Calculated properties

Formula & Symmetry & System & observed & Functional & Remark & Result \\
\hline
Bi2Te3-type indium(III) telluride & - & - & In2Te3 (F-43m): volume = 35.18 Å³/atom (diffraction) & PBE+D3(BJ) & - & average volume per atom 30.0 Å³ per atom \\
Ta3CrTe8 & - & sheet & - & PW91 & not the ground state; doubtful: it includes the strain energy of another functional's geometry & E$_{f}$ -0.27 eV/atom \\
Ir$_{3}$Ce & R$\bar{3}$m, No. 166 & - & - & SCAN & doubtful: it includes the strain energy of another functional's geometry & E$_{f}$ -0.69 eV/atom \\
cesium tetrabromopalladate(II) & P4/mmm, No. 123 & - & - & PET-OMAD-S (machine-learned potential) & - & average volume per atom 40.6 Å³ per atom \\
GeGaSbTe$_{4}$ & R3m, No. 160 & two-dimensional (2D) nanosheet, 1L nanosheet & - & MACE-MPA-0 (machine-learned potential) & doubtful: it includes the strain energy of another functional's geometry & E$_{f}$ -0.16 eV/atom \\
ordered W$_{0.5}$Mo$_{0.5}$S$_{2}$ & C2/m, No. 12 & two-dimensional (2D) nanosheet, 1L nanosheet & - & PBE+D3(BJ) & - & EA 4.01 eV \\
Mo2S2SeTe & P3m1 & neutral Te interstitial, 24-atom cell, from the pure elements & - & r2SCAN+rVV10 & doubtful: it includes the strain energy of another functional's geometry & formation energy 3.56 eV \\
Ni$_{5}$Pd & - & slab model of the (100) surface, approximately 8 Å thick, {110} in cubic notation, with platinum replacing the outermost nickel & - & r2SCAN meta-GGA & - & near-Fermi-level density of states (DOS, window half-width ≈ 0.2 eV) 1.087 states/eV per atom; spin polarization near the Fermi level -58.98 %; largest local spin magnetic moment μ$_{spin}$ 0.945 Bohr magnetons \\